Simulation summary

| Compound | Symmetry | Case | Functional | Remark | Result | lab value |
|---|---|---|---|---|---|---|
| In₃Al₃PAs₅ | No. 156 | - | DFT (LDA) | - | formation energy per atom -0.32 eV per atom | - |
| half-Heusler ZrIrSb | - | - | DFT (PBEsol) | - | volume 20.7 Å³ per atom | - |
| Rh₂Co₃Ni | No. 12 | +2% uniaxial strain along [001], other dimensions held | DFT (r2SCAN) | - | near-Fermi-level density of states (DOS, window half-width ≈ 0.2 eV) 0.853 states/eV per atom; spin polarization near EF -59.52 %; maximum local spin moment 2.100 Bohr magnetons; E_strain 4.261 meV atom⁻¹; uniaxial stress (+ tensile, − compressive) 5.623 GPa | - |
| YTa3Al8 | R3m | - | MACE-MPA-0 (machine-learned potential) | - | compression modulus 156 GPa | - |
| RhCu | No. 129 | - | PET-OMAD-S (machine-learned potential) | - | volume 12.6 Å³ per atom | - |
| silver tetrachloroaluminate | No. 82 | - | rVV10 | doubtful: it relaxed to a cell whose proportions differ from the given one's by over 8% | formation energy per atom -1.36 eV per atom | - |
| RbPdO6Br | P312 | - | DFT (r2SCAN) | - | calculated electronic band gap 1.94 eV | - |
| K₂SnH₆ | No. 225 | - | hybrid DFT (HSE06) | - | calculated electronic band gap 2.23 eV | - |
| KBaSb | No. 216 | - | DFT (r2SCAN) | - | volume 46.7 Å³ per atom | - |
| YCo₄Ga | No. 216 | -2% uniaxial strain along [001] | DFT (r2SCAN) | - | volume 14.0 Å³ per atom | - |
| Mg₃ZnO₄ | No. 25 | at 12 GPa | hybrid DFT (HSE06) | - | calculated electronic band gap 3.82 eV | - |
| cotunnite (lead(II) chloride) | No. 62 | at 2 GPa | DD-r2SCANH | - | calculated electronic band gap 5.40 eV | PbCl2 (Pnma): band gap = 4.86 eV (probably a direct gap, at an unstated temperature, from optical spectra, on microcrystals embedded in NaCl) |
| Pb₄Sn₂SeSTe₄ | No. 5 | - | hybrid DFT (HSE06) | doubtful: the cell and its end members may not have kept one structure | mixing enthalpy with respect to Imm2 Pb₂SnSeTe₂ and Imm2 Pb₂SnSTe₂ 0.015 meV atom⁻¹ | - |
| Na2SrPbCl6 | R3 | - | DFT (r2SCAN) | - | unit-cell edge length a 7.204 angstrom; lattice parameter c 19.08 angstrom; ρ 3.216 g/cm3; average nearest-neighbour interatomic distance 2.787 angstrom | - |
| SrIr₃B₂ | No. 191 | - | DFT (r2SCAN) | - | near-Fermi-level density of states (DOS, window half-width ≈ 0.2 eV) 0.158 states/eV per atom; intraband plasma frequency ωp (isotropic average) 4.032 eV; in-plane Drude plasma frequency 4.096 eV; ωp ∥ c 3.902 eV; (ρλ)_avg over directions 22.76 10⁻¹⁶ Ω m²; basal-plane ρλ 22.50 10⁻¹⁶ Ω m² | - |
| RhCuAl₂ | No. 225 | - | DFT (PBEsol) | - | near-Fermi-level density of states (DOS, window half-width ≈ 0.2 eV) 0.351 states/eV per atom; avg. Fermi velocity vF 8.470 10⁵ m/s; Hill-averaged shear modulus GH 54.77 GPa; Young's modulus (Voigt–Reuss–Hill average) 148.4 GPa; C11 196.9 GPa; C12 156.9 GPa | - |